Simulation summary

When Li₂SiO₃ (Cmc2₁, no. 36) is calculated with MS2, the formation energy from the elements is -2.6 eV atom⁻¹. Experimentally, it has a formation enthalpy of -2.8469 eV/atom (298 K).
We ran r2SCAN+D3 on rock-salt ScN (Fm-3m) and found that its formation energy from the elements is -2.3 eV atom⁻¹. Experimentally, it has a formation enthalpy of -284.5 kJ/mol (single crystal, 298 K).
We ran RPBE on fluorite CdF₂ (Fm3̄m, no. 225) and found that its polycrystalline shear modulus G is 20.9 GPa, its Young's modulus of a randomly oriented polycrystal is 57.6 GPa, its polycrystalline Poisson's ratio ν is 0.378, its elastic constant C11 is 146 GPa, its elastic constant C12 is 45.2 GPa and its elastic constant C13 is 45.2 GPa. In experiments on CdF2 (Fm-3m), the shear modulus is 33 GPa, the Poisson's ratio is 0.36 (fluorite, 295 K, Hill average of single-crystal constants, ultrasonic pulse), the C11 is 184 GPa (fluorite, single crystal, 295 K) and the C12 is 66.2 GPa (fluorite, single crystal, 295 K).
When Y₂C electride (R3̄m, no. 166) is calculated with HSE06 hybrid DFT, the net magnetization is 0.1 Bohr magnetons per atom.
When magnetite (Fe₃O₄) is calculated with DFT-LDA, the mean atomic volume is 10 A^3/atom. In experiments on it, the volume is 10.57 Å³/atom (diffraction).
When CsSbS₂ (P2₁/c, no. 14) is calculated with HSE06 hybrid DFT, the formation energy from the elements is -0.8 eV atom⁻¹.
When rhombohedral GeTe is calculated with r2SCAN+rVV10, the crystal cohesive energy is 3.33 eV atom⁻¹. When it is measured, the cohesive energy is 589 kJ/mol (heats of formation).
When half-Heusler ZrCoSb is calculated with HSEsol, the characteristic Debye temperature Θ is 425 K. As measured, it has a Debye temperature of 392 K (polycrystal, from elastic constants, from speeds of sound).
We ran DFT (PBEsol) on γ-Si₃N₄ (Fd3̄m, no. 227) and found that its formation energy from the elements is -1.1 eV atom⁻¹. Experiment gives Si3N4 (Fd-3m) a formation enthalpy of -776 kJ/mol (powder, oxide melt drop solution calorimetry).
We ran B3LYP on orthoferrite SmFeO₃ (Pnma, no. 62) (remark: in its own antiferromagnetic order; 4f moments left out) and found that its net magnetization is 0.0 Bohr magnetons per atom. Experiment gives it a saturation moment per atom of 0.0082 μB (orthoferrite, in a saturating field, weak ferromagnetic moment of canted antiferromagnet).
When K₂Mn(SO₄)₂·2H₂O (P1̄, no. 2) is calculated with HSE06 hybrid DFT (remark: in its own antiferromagnetic order), the net magnetization is 0.0 Bohr magnetons per atom.
When beta-NaFeO2-type LiInS₂ is calculated with rVV10, the mean atomic volume is 23 A^3/atom. Experiment gives LiInS2 (Pna21) a volume of 22.43 Å³/atom (diffraction).